{"formula": "greenockite (cadmium sulfide)", "observed": "CdS (F-43m): highest zone-centre phonon = 246 cm⁻¹ (film, 4.1 nm, 100 K, in situ resonant Raman)", "xc": "PBE", "remark": "without LO-TO splitting", "ω_max(Γ) [cm^-1]": 282}
{"formula": "ZrTiS2Se2", "sg": "P3m1", "case": "-2% biaxial strain in the (0001) plane", "xc": "PBE+D3(BJ)", "remark": "without LO-TO splitting", "ω_max(Γ) [cm^-1]": 358}
{"formula": "hcp titanium", "case": "+0.5% biaxial strain in the (0001) plane", "xc": "GFN1-xTB (tight binding)", "remark": "without LO-TO splitting", "ω_max(Γ) [cm^-1]": 306}
{"formula": "cubic titanium disulfide", "sg": "Fd-3m", "case": "+1.5% biaxial strain in the (001) plane", "xc": "PET-OMAD-S+D3(BJ) (machine-learned potential)", "remark": "without LO-TO splitting", "ω_max(Γ) [cm^-1]": 382}
{"formula": "Pt2LiIn", "sg": "P4/mmm", "xc": "MACE-MPA-0 (machine-learned potential)", "remark": "without LO-TO splitting", "ω_max(Γ) [cm^-1]": 338}
{"formula": "3C-SiC", "sg": "F-43m", "case": "+1.5% biaxial strain in the (110) plane", "observed": "unstrained SiC (3C (zinc blende), F-43m): highest zone-centre phonon = 797.5 cm⁻¹ (292 K, FTIR reflectance)", "xc": "PBE", "remark": "without LO-TO splitting", "ω_max(Γ) [cm^-1]": 766}
{"formula": "SnAl2", "sg": "P6_222", "xc": "PET-OMat-S (machine-learned potential)", "remark": "without LO-TO splitting", "ω_max(Γ) [cm^-1]": 192}
{"formula": "molybdenum disulfide (MoS2)", "case": "nanosheet, +0.75% uniaxial strain along a shortest lattice vector", "xc": "REBO (force field)", "remark": "without LO-TO splitting", "ω_max(Γ) [cm^-1]": 502}